DFT-PBEsol gives PbZnSnSe4 in I-4 a theoretical E_g^dir of 1.165 eV. DFT-r2SCAN gives Cd3V2O8 in Pmc21 a largest atomic spin magnetic moment of 0.000 Bohr magnetons. MACE-MPA-0 (machine-learned potential) predicts that BaSrZr2O6 in R3m (+2.25% equibiaxial strain in (0001)) has a strain energy of 12.35 meV/atom and a ⟨σ_∥⟩ (tension positive) of 5.703 GPa. Measurements on ZnSnAs2 (I-42d) find a volume of 25.04 Å³/atom (diffraction). PET-OMAD-S (machine-learned potential) predicts that chalcopyrite zinc tin arsenide has a volume per atom of 25.1 Å3/atom. DFT-r2SCAN predicts that Zn2Ge2AsP3 in C2 (6 GPa) has a largest As–ligand distance in the first coordination shell of 2.388 Å and a volume strain ε_V of -6.220 %. MACE-MPA-0 (machine-learned potential) gives B5AlP4As2 in Cm a Hill-averaged shear modulus G_H of 63.12 GPa, a Young's modulus E in the Hill approximation of 163.6 GPa, a Hill-averaged Poisson ratio of 0.296, a Vickers hardness predicted by an empirical model of 9.531 GPa, an isotropic aggregate V_P of 7.754 km/s and a speed of sound (shear waves, polycrystal) of 4.172 km/s. PBE+D3(BJ) gives W3TiS2Se6 in P3m1 a D(E) averaged from about 0.4 eV below to about 0.4 eV above E_F of 0.160 states/eV per atom. DFT-PBE predicts that Fe2Co7Mn in P3m1 (remark: doubtful) has a density of 8.794 g/cm³, a mean NN distance of 2.459 Å, an a-axis lattice constant of 2.489 Å, a unit cell dimension c of 20.38 Å and a ⟨d⟩ from the Mn site to its 12 NNs of 2.462 Å. DFT-PBE predicts that tungsten phosphide (WP) in P-6m2 (+3% equibiaxial strain in (0001)) has a lowest optical phonon frequency at Γ (imaginary shown as negative) of 357.5 cm^-1. DFT-PBE gives Ni4Zn in R-3m an a-axis lattice constant of 2.537 Å, a unit cell dimension c of 30.57 Å, a density of 8.774 g/cm³, a mean NN distance of 2.495 Å, a minimum first-shell distance around Zn of 2.537 Å and a largest Zn–ligand distance in the first coordination shell of 2.547 Å. As measured, unstrained Ni3Fe (Cu3Au type (L1_2), Pm-3m) has an ordered moment of 2.97 μB (for Fe, 298 K, neutron diffraction and magnetization). DFT-PBEsol predicts that L12 Ni3Fe ((001)-plane biaxial strain: +3%, cell clamped out of plane) has a D(E) averaged from about 0.2 eV below to about 0.2 eV above E_F of 0.782 states/eV per atom, a spin polarisation of the electronic states near the Fermi level of -59.68 %, a largest atomic spin magnetic moment of 2.902 Bohr magnetons, a strain energy of 26.27 meV/atom and a ⟨σ_∥⟩ (tension positive) of 12.42 GPa. DFT-PBEsol gives Al4AsPN2 in P-42m a density of 3.309 g/cm³, a mean NN distance of 2.070 Å, an a-axis lattice constant of 4.943 Å, a unit cell dimension c of 4.966 Å and a ⟨d⟩ from the Al site to its 4 NNs of 2.159 Å. mBJ gives Rb2KAsF6 in Fm-3m (on the lattice of Rb2KInF6) (remark: doubtful) an effective mass of electrons of 2.09 m_0. SCAN gives CsCl-type CaPd in Pm-3m (remark: doubtful) an average band velocity magnitude at E_F of 7.195 10⁵ m/s. DFT-PBEsol predicts that ZrNbTi2Si4 in Pmmm (at 2.5 GPa) has a theoretical band gap of 0.00 eV. DFT-PBEsol predicts that IrAuRuAl in Pmmm (9 GPa) has a D(E) averaged from about 0.2 eV below to about 0.2 eV above E_F of 0.763 states/eV per atom and an average band velocity magnitude at E_F of 4.149 10⁵ m/s. DFT-PBE predicts that HfTiZr2S8 in C222 (+3% biaxial strain in the (100) plane) has a volume per atom of 24.1 Å3/atom. DFT-r2SCAN predicts that rock-salt AgCl in Fm-3m (+2.25% shear strain between [110] and [001]) has a strain energy of 0.186 meV/atom and a tangential stress of 0.122 GPa. HSE06@PBE gives Li6NCl3 in I4/m (on the lattice of Li6NBr3) a theoretical E_g^dir of 3.387 eV. DFT-PBEsol gives Si2CGe in P3m1 (-3.6% uniaxial strain along [0001], other dimensions held) a lowest optical phonon frequency at Γ (imaginary shown as negative) of 80.73 cm^-1. revPBE gives hexagonal close-packed metallic rhodium (+1% strain applied along the [0001] axis) (remark: doubtful) an average band velocity magnitude at E_F of 3.695 10⁵ m/s. MACE-MPA-0 (machine-learned potential) predicts that Ba2TiPbO6 in Amm2 ((001)-plane biaxial strain: +1.5%, cell clamped out of plane) has a strain energy of 4.927 meV/atom and a ⟨σ_∥⟩ (tension positive) of 3.287 GPa. DFT-PBE gives Pb3ZrTi2O9 in P4mm (+1.5% equibiaxial strain in (001)) an effective mass of electrons of 0.93 m_0. PBE0@PBE gives Sn2GeSiO8 in Cmm2 a theoretical E_g^dir of 3.651 eV. DFT-PBEsol gives Mn3Fe2Ni in Pmm2 (remark: doubtful) an a-axis lattice constant of 2.448 Å, a unit-cell parameter b of 3.475 Å, a unit cell dimension c of 7.363 Å, a density of 8.889 g/cm³ and a mean NN distance of 2.429 Å. DFT-PBEsol gives an atomically thin sheet of nickel monoxide (NiO) a workfunction of 4.96 eV. DFT-PBE gives InAlSb2 in P-4m2 (-0.5% uniaxial strain along [100]) a volume per atom of 32.8 Å3/atom. TPSS predicts that Ta2Ni in I4/mcm (cell parameters taken from Zr2Ni) has a D(E) averaged from about 0.2 eV below to about 0.2 eV above E_F of 1.115 states/eV per atom. revPBE gives AgHgIn6 in P-6m2 a D(E) averaged from about 0.2 eV below to about 0.2 eV above E_F of 0.396 states/eV per atom. PBEsol+D3(BJ) gives AgGaSeTe in Cm (cell parameters taken from InGaSeTe) a theoretical band gap of 0.00 eV. DFT (LDA) predicts that γ-gallium(II) selenide ((0001)-plane biaxial strain: +3%, cell clamped out of plane) has a strain energy of 16.18 meV/atom and a ⟨σ_∥⟩ (tension positive) of 3.406 GPa. SevenNet-0 (machine-learned potential) gives La5YO9 in R3 (+3.6% equibiaxial strain in (0001)) a strain energy of 23.72 meV/atom and a ⟨σ_∥⟩ (tension positive) of 6.081 GPa.